First-principles data

MACE-MPA-0 (machine-learned potential) predicts that Ti5Ta4Ir [P4/mmm, tetragonal] (remark: without LO-TO splitting) has an ω_max(Γ) of 271 cm⁻¹.

PET-MAD-S 1.6 (machine-learned potential) gives MgSnBr6 [P312, trigonal] (remark: without LO-TO splitting) an ω_max(Γ) of 213 cm⁻¹.

MACE-MPA-0 (machine-learned potential) gives Ti5WIr4 [P4/mmm, tetragonal] (remark: without LO-TO splitting) an ω_max(Γ) of 290 cm⁻¹.

MACE-MPA-0 (machine-learned potential) predicts that Sb2GaPAs2 [Imm2, orthorhombic] (lattice parameters set to In2GaPAs2 values) (remark: without LO-TO splitting) has an ω_max(Γ) of 318 cm⁻¹.

MACE-MPA-0 (machine-learned potential) gives HfAu8 [I4/mmm, tetragonal] (remark: without LO-TO splitting) an ω_max(Γ) of 121 cm⁻¹.

r2SCAN gives RbMgCrF6 [P312] (remark: without LO-TO splitting) an ω_max(Γ) of 564 cm⁻¹.

SevenNet-l3i5 (machine-learned potential) predicts that MnFePd2 [I4/mmm] (remark: not the ground state; without LO-TO splitting) has an ω_max(Γ) of 198 cm⁻¹.

PET-MAD-S 1.6+D3(BJ) (machine-learned potential) predicts that carbon dioxide [Pbcn, orthorhombic] (under biaxial strain of -0.75% in the (100) plane) (remark: without LO-TO splitting) has an ω_max(Γ) of 2320 cm⁻¹. In experiments on CO2 (alpha-CO2 (cubic), Pa-3), the highest zone-centre phonon is 2344 cm⁻¹ (film, 65 K, infrared transmission spectroscopy).

rVV10 gives Cu2RhBr6 [R-3] (remark: without LO-TO splitting) an ω_max(Γ) of 234 cm⁻¹.

MACE-MPA-0 (machine-learned potential) predicts that NaSeO4 [P-1, triclinic] (remark: without LO-TO splitting) has an ω_max(Γ) of 836 cm⁻¹.

MACE-MPA-0 (machine-learned potential) predicts that Pt2CuAl [P2/m, monoclinic] (remark: without LO-TO splitting) has an ω_max(Γ) of 279 cm⁻¹.

SevenNet-0 (machine-learned potential) gives Cu2InBO4 [I-4, tetragonal] (remark: without LO-TO splitting) an ω_max(Γ) of 813 cm⁻¹.

PET-OMat-S (machine-learned potential) gives CdHgSi2P4 [I-4] (remark: without LO-TO splitting) an ω_max(Γ) of 461 cm⁻¹.

PBEsol gives Cu4Si2TeSe5 [Cm] (remark: without LO-TO splitting) an ω_max(Γ) of 418 cm⁻¹.

PBEsol predicts that CoNi2Ge [P4/mmm, tetragonal] (remark: without LO-TO splitting) has an ω_max(Γ) of 302 cm⁻¹.

HSE06+D3(BJ) gives SbPOCl8 [Pnma, orthorhombic] (P = 0.5 GPa) (remark: without LO-TO splitting) an ω_max(Γ) of 1175 cm⁻¹.

r2SCAN predicts that Mg3Pt4Ga [P4/mmm] (remark: without LO-TO splitting) has an ω_max(Γ) of 319 cm⁻¹.

HSE06 predicts that Pd2Sn3 [P6_3/mmc, hexagonal] (remark: without LO-TO splitting) has an ω_max(Γ) of 188 cm⁻¹.

PET-OMat-S (machine-learned potential) predicts that Mg3CdHf4Au6 [Pm, monoclinic] (remark: without LO-TO splitting) has an ω_max(Γ) of 282 cm⁻¹.

MACE-MPA-0 (machine-learned potential) predicts that Zr3C2 [P4/mbm] (remark: without LO-TO splitting) has an ω_max(Γ) of 488 cm⁻¹.

MACE-MPA-0 (machine-learned potential) predicts that Mn4FePtPd4 [P4mm, tetragonal] (remark: not the ground state; doubtful: it relaxed to a cell whose proportions differ from the given one's by over 8%; without LO-TO splitting) has an ω_max(Γ) of 217 cm⁻¹.

SevenNet-0 (machine-learned potential) predicts that Na3SeO4F [I4/mcm, tetragonal] (remark: without LO-TO splitting) has an ω_max(Γ) of 861 cm⁻¹.

PET-OMAD-S (machine-learned potential) predicts that MgHg6S7 [R3m, rhombohedral] (remark: without LO-TO splitting) has an ω_max(Γ) of 347 cm⁻¹.

SevenNet-0 (machine-learned potential) gives Ca2In3GaB4O14 [R3] (remark: without LO-TO splitting) an ω_max(Γ) of 1212 cm⁻¹.

MACE-MPA-0 (machine-learned potential) gives Co2PtCu2Al3 [Pmm2] (remark: without LO-TO splitting) an ω_max(Γ) of 350 cm⁻¹.

HSE06 predicts that BaMg2Si2O7 [C2/c, monoclinic] (remark: without LO-TO splitting) has an ω_max(Γ) of 1052 cm⁻¹.

PBEsol predicts that PbGeAs2 [I-42d, tetragonal] (remark: without LO-TO splitting) has an ω_max(Γ) of 266 cm⁻¹.

SevenNet-0 (machine-learned potential) predicts that Ag2ZnGeS2Se2 [Fmm2, orthorhombic] (remark: without LO-TO splitting) has an ω_max(Γ) of 309 cm⁻¹.

SevenNet-l3i5 (machine-learned potential) predicts that Sc6Ru3Pd2 [Immm] (remark: without LO-TO splitting) has an ω_max(Γ) of 251 cm⁻¹.

MACE-MPA-0 (machine-learned potential) gives VFeGaC [P6_3mc, hexagonal] (remark: without LO-TO splitting) an ω_max(Γ) of 480 cm⁻¹.

HSE06 gives Ti2WP2 [P4/mbm, tetragonal] (remark: without LO-TO splitting) an ω_max(Γ) of 420 cm⁻¹.

PET-OMat-S (machine-learned potential) predicts that Al3In2P2Sb3 [Cm] (remark: without LO-TO splitting) has an ω_max(Γ) of 401 cm⁻¹.